Simulation summary

According to DFT-PBE, MnP-type nickel monosilicide (Pnma) has a formation energy of -0.50 eV/atom. In the lab, NiSi (Pnma) shows a formation enthalpy of -20.6 kcal/mol (298 K).
At the RPBE level, trigonal ordered Si0.5Ge0.5 (P3m1) shows a calculated band gap of 0.54 eV. Experimentally, Si0.5Ge0.5 (alloy, amorphous) has an optical gap of 1.43 eV (film, hydrogenated a-Si,Ge:H, about 50 at.% Ge, magnetron sputtered, Tauc plot).
At the SevenNet-l3i5 (machine-learned potential) level, cubic NaSnS2 (Fd-3m) shows a volume of 22.6 Å³/atom.
At the PBE+D3(BJ) level, hexagonal KSr2AsCl2 (P-6m2) shows a formation energy of -1.93 eV/atom.
According to DFT-r2SCAN, a 2D sheet of Ga3As3H2 (remark: doubtful) has an ionization energy of 3.78 eV.
According to r2SCAN+D3(BJ), cubic ordered Si0.25Ge0.75C (P-43m) (uniaxial strain ∥ [001]: -1%) has a calculated smallest direct gap of 1.908 eV.
At the HSE06@PBE level, tetragonal ordered Mg0.5Cd0.25Zn0.25O (P4/mmm) ((110) in-plane biaxial strain of +2%) shows a calculated smallest direct gap of 3.553 eV.
At the MACE-MPA-0+D3(BJ) (machine-learned potential) level, Pb2HfZrO6 (P4/mmm) (at 3 GPa) shows a lowest optical phonon at the zone centre (negative if imaginary) of -117.4 cm⁻¹.
According to DFT-PBEsol, In5N2P2As (I-4m2) (-2% biaxial strain in the (001) plane) has an energy relative to the unstrained cell of 5.501 meV/atom and a mean in-plane stress, positive in tension of -1.950 GPa.
According to DFT-PBEsol, cubic Ge5C3 (P-43m) has a lattice constant a of 4.854 Å, a density of 5.795 g/cm³ and a mean distance to the nearest neighbour of 2.080 Å.
At the DFT-PBEsol level, tetragonal AuReO4 (I41/a) (cell parameters taken from AgReO4) (remark: doubtful) shows a hole mass (harmonic mean over directions) of 1.481 m_e.
At the DFT (LDA) level, cubic strontium difluoride (Fm-3m) shows a volume of 15.2 Å³/atom. Experimentally, SrF2 (Fm-3m) has a volume of 16.26 Å³/atom (diffraction).